DFT results

Task: estimate the r2SCAN meta-GGA result for Au2Pd3NiIn2 (space group Amm2).
Answer: average DOS within approximately ±0.2 eV of the Fermi level 0.322 states/eV per atom

Q: What does r2SCAN meta-GGA give for PbMg₄SSe₄ (space group R3m)?
A: The electron effective mass m* is 0.44 m_0.

Task: estimate the TM result for Fe₄Cd₃Ge (space group P4/mmm) (keeping the Fe₄Al₃Ge lattice).
Answer: calculated energy band gap 0.00 eV

Task: estimate the MACE-MPA-0 (machine-learned potential) result for VNi₆Si (space group P4/mmm) (-1.6% axial strain in the [100] direction).
Answer: cell volume per atom 11.0 A^3/atom

Q: What does DFT (PBEsol) give for CoCu5Ni2 (space group I4/mmm)?
A: The formation enthalpy is 0.11 eV per atom.

Task: estimate the r2SCAN meta-GGA result for RbLiRhF₆ (space group P312) (remark: doubtful).
Answer: electron effective mass m* 7.30 m_0

Task: estimate the r2SCAN meta-GGA result for Li₂CuPS₄ (space group I4̄2m).
Answer: 50th-percentile optical transition energy 6.521 eV

Q: What does BEEF-vdW give for TiZrNiSi3 (space group Amm2)?
A: The formation enthalpy is -0.48 eV per atom.

Q: What does r2SCAN meta-GGA give for a sheet of CdBr₂ (cadmium dibromide)?
A: The electron affinity (EA) is 3.69 eV.

Q: What does MACE-MPA-0 (machine-learned potential) give for WRu₈ (space group I4/mmm)?
A: The bulk modulus B is 330 GPa.

Task: estimate the DFT (PBEsol) result for RbKSnCl₆ (space group I4̄).
Answer: electron effective mass m* 0.56 m_0

Task: estimate the DFT (PBEsol) result for VRuCoIn (space group P4mm).
Answer: cell volume per atom 14.0 A^3/atom

Q: What does vdW-DF3-opt1 give for Ta₃Nb₄ (space group R3m) (keeping the Ta₃Mo₄ lattice)?
A: The average DOS within approximately ±0.2 eV of the Fermi level is 1.340 states/eV per atom.

Task: estimate the DFT (PBEsol) result for Tl₄MnHfF₁₂ (space group R3̄m) (at 6 gigapascals).
Answer: cell volume per atom 14.7 A^3/atom

Task: estimate the DFT-LDA result for MoS2 (space group P-6m2) (+1.5% biaxial strain in the (0001) plane).
Answer: calculated minimum direct band gap 1.592 eV

Q: What does BEEF-vdW give for CsCl-type CoFe ((110) plane strained biaxially by +4.5%)?
A: The net magnetization is 2.30 Bohr magnetons per atom.
When unstrained CoFe (Pm-3m) is measured, the saturation moment per atom is 2.42 μB (ordered alloy).

Q: What does PET-OMat-S (machine-learned potential) give for PrPtPdMg (space group P63mc)?
A: The shear modulus (VRH average) is 33.62 GPa, the aggregate Young's modulus Y (VRH) is 89.33 GPa, the single-crystal elastic constant C11 is 134.2 GPa, the single-crystal elastic constant C12 is 68.46 GPa, the single-crystal elastic constant C13 is 64.60 GPa and the single-crystal elastic constant C33 is 119.7 GPa.

Task: estimate the MS1 result for Mg2SiGeP2As2 (space group C2) (C2 order with 50% unlike pairs) (remark: doubtful: it includes the strain energy of another functional's geometry).
Answer: total energy with respect to the C2 configuration with 67% unlike-atom pairs 0.942 meV atom⁻¹

Task: estimate the r2SCAN meta-GGA result for RbCaH₃ (rubidium calcium hydride) (space group Pm3̄m) ((001) plane strained biaxially by +1.6%) (remark: doubtful).
Answer: hole effective mass (harmonic mean over directions) 1.764 m_0

Task: estimate the PET-OMat-S (machine-learned potential) result for ZrVCu2Sn4 (space group P4mm).
Answer: formation enthalpy -0.08 eV per atom

Task: estimate the PET-MAD-S 1.6 (machine-learned potential) result for Pb₂Zr₃O₈ (space group C2/m).
Answer: cell volume per atom 16.1 A^3/atom

Q: What does rVV10 give for C5H5BrNO4Re (space group P-1) (at 3 GPa)?
A: The cell volume per atom is 10.8 A^3/atom.
When C5H5BrNO4Re (P-1) at ambient pressure is measured, the volume is 12.58 Å³/atom (293 K, diffraction).

Q: What does DFT (PBEsol) give for Sn₃NbN (space group Pm3̄m)?
A: The lowest zone-center optical phonon frequency (negative if imaginary) is -35.12 cm-1.

Task: estimate the PET-OMat-S (machine-learned potential) result for Cd₆ZnS₂Se₅ (space group R3m).
Answer: cell volume per atom 27.9 A^3/atom